First-principles data

Task: estimate the PET-OMat-S (machine-learned potential) result for Fe2OSe [Cmmm].
Answer: bulk modulus 68 GPa

Task: estimate the SevenNet-0 (machine-learned potential) result for hexagonal ZrSiC2 [P6_3mc, hexagonal].
Answer: elastic modulus C44 55.32 GPa

Task: estimate the PBE+D3(BJ) result for hexagonal WMoS2Se2 [P-6m2, hexagonal].
Answer: calculated energy gap 0.60 eV
Measurements on WMoS2Se2 (alloy, P63/mmc) find an optical gap of 1.74 eV (nanostructure, UV-Vis absorbance).

Q: What does GGA-PBE give for a 2D sheet of BN (+2% in-plane biaxial strain) (remark: without LO-TO splitting)?
A: The top zone-centre optical mode is 1237 cm-1.

Q: What does DFT-LDA give for orthorhombic HfSi2O6 [C222, orthorhombic] (+3.6% [100]/[010] shear strain)?
A: The energy relative to the unstrained structure is 1.687 meV/atom and the τ_shear is 0.918 GPa.

Q: What does GGA-PBE give for orthorhombic CeNiSi2 [Cmcm, orthorhombic] (-1% (001) biaxial strain)?
A: The D(E) averaged from about 0.2 eV below to about 0.2 eV above EF is 1.140 states/eV per atom, the energy relative to the unstrained structure is 2.608 meV/atom and the half-trace of the in-plane stress tensor (compression negative) is -2.502 GPa.

Task: estimate the SevenNet-l3i5 (machine-learned potential) result for Hg2Zn4Se3Te3 [P3m1] (+6.75% shear strain between [11-20] and [0001]).
Answer: wavenumber of the lowest-lying optical phonon at the Brillouin zone centre (negative if imaginary) 16.83 cm-1

Task: estimate the DFT-LDA result for monoclinic Ga3AlAs4 [Cm, monoclinic].
Answer: mean distance between the arsenic site and the 4 closest atoms 2.434 angstrom

Q: What does DFT-LDA give for antifluorite Ir2P?
A: The bulk modulus is 327 GPa.
In the lab, Ir2P (Fm-3m) shows a bulk modulus of 306 GPa (cubic anti-fluorite (CaF2-type), 300 K, synchrotron powder XRD in diamond anvil cell).

Q: What does GGA-PBEsol give for rhombohedral BaPbH6 [R-3m, rhombohedral] (at 4 GPa)?
A: The a is 6.960 angstrom, the unit-cell parameter c is 6.784 angstrom, the theoretical density is 6.137 g/cm^3, the mean NN distance is 2.011 angstrom, the shortest Ba–X distance (X in the first shell) is 2.533 angstrom and the longest Ba–X distance (X = first-shell neighbor) is 2.616 angstrom.

Task: estimate the RPBE result for hexagonal Zr6BiSb [P-6m2, hexagonal] (using the Ti6BiSb cell parameters).
Answer: D(E) averaged from about 0.2 eV below to about 0.2 eV above EF 0.889 states/eV per atom

Task: estimate the GGA-PBE result for MgZn5O6 [Cm] (-3.6% biaxial strain in the (001) plane).
Answer: directional harmonic mean hole mass ⟨1/mh*⟩⁻¹ 0.585 m_e, energy relative to the unstrained structure 22.21 meV/atom and half-trace of the in-plane stress tensor (compression negative) -8.034 GPa